Simulation summary

formula  space group  system  measured  functional  ionization energy [eV]
rutile titanium dioxide (001)  No. 136  4.4 Å slab  ionisation energy 7.36 eV (single crystal, (001) face, photoelectron spectroscopy)  PBE  5.3